Formula, Symmetry, Case, Theory, Remark, Result, expt.
Mg3HfTi2Pd6, Cmmm, -, HSE06 hybrid DFT, doubtful: it includes the strain energy of another functional's geometry, formation energy -0.76 eV/atom, -
Pb4Sn2Se5Te, P3m1, at 2 GPa, HSE06 hybrid DFT, -, calculated smallest direct gap 0.354 eV, -
ordered LaP0.5As0.5, "R-3m, rhombohedral", -, PET-OMat-S (machine-learned potential), -, volume 28.7 Å³/atom, -
TiV3S2Se4Te2, P3m1, -, rev-vdW-DF2, -, net magnetic moment 0.18 μB/atom, -
ordered Cs2AgP0.5As0.5, "Amm2, orthorhombic", (100)-plane biaxial strain: -0.8%, GGA-PBEsol, -, calculated band gap 0.89 eV, -
CrB-type YGe, -, -, PET-MAD-S 1.6 (machine-learned potential), -, shear modulus (Hill average) 52.90 GPa; Young's modulus (Hill average) 127.3 GPa; Poisson's ratio (Hill average) 0.203; longitudinal speed of sound in a polycrystal 4.919 km/s; transverse speed of sound in a polycrystal 3.003 km/s; elastic Debye temperature 347.9 K, -
MnVBaP2, "I-4m2, tetragonal", -, GGA-PBEsol, doubtful, net magnetic moment 0.25 μB/atom, -
PtRu2Lu3, "P4/mmm, tetragonal", -, GGA-PBEsol, -, density of states within about 0.2 eV of the Fermi level 0.441 states/eV per atom, -
wurtzite AlP, -, (0001)-plane biaxial strain: -0.75%, GGA-PBEsol, -, volume 20.2 Å³/atom, -
Al3Ga3ScSb7, "R3m, rhombohedral", -, vdW-DF-cx, -, calculated smallest direct gap 0.450 eV, -
ordered VMo0.5W0.5S4, "Pmm2, orthorhombic", -, r2SCAN-L, doubtful: it includes the strain energy of another functional's geometry, formation energy -0.95 eV/atom, -
SrCuO2, Cmcm, at 5 GPa, SG4, -, density of states within about 0.2 eV of the Fermi level 0.170 states/eV per atom, -
SrCl2, R-3m, -, PBE0, -, calculated smallest direct gap 7.153 eV, SrCl2 (Fm-3m): band gap 7.5 eV (Cl K and L2)
NbMnSr2O6, "I4/m, tetragonal", -, AM05, doubtful: it includes the strain energy of another functional's geometry, formation energy -2.61 eV/atom, -
In3Ti2Hf3, "Immm, orthorhombic", +3.6% shear deformation between [001] and [100], r2SCAN meta-GGA, -, mean distance to the nearest neighbour 2.950 Å; shortest distance from Hf to its first shell of neighbours 2.991 Å; longest distance from Hf to its first shell of neighbours 3.261 Å, -
Cr2N, "I4_1/amd, tetragonal", -, GGA-PBEsol, -, volume 9.3 Å³/atom, Cr2N (P-31m): volume 9.97 Å³/atom (diffraction)